rutile GeO2 in P4_2/mnm, No. 136, P = 15 GPa
functional: DFT-PBEsol
remark: without LO-TO splitting
ω_max(Γ): 892 cm^-1
observed: GeO2 (rutile-type, P42/mnm) at ambient pressure: highest zone-centre phonon = 873 cm⁻¹ (300 K, micro-Raman spectroscopy)

CuMoNi in P3m1, No. 156
functional: PET-OMat-S (machine-learned potential)
remark: without LO-TO splitting
ω_max(Γ): 253 cm^-1

GeO4Si in Cmmm, No. 65, -0.8% uniaxial strain parallel to [100]
functional: DFT-PBEsol
remark: without LO-TO splitting
ω_max(Γ): 880 cm^-1

Ge2Ni3PdSi2 in Pm, No. 6
functional: PET-OMat-S (machine-learned potential)
remark: without LO-TO splitting
ω_max(Γ): 355 cm^-1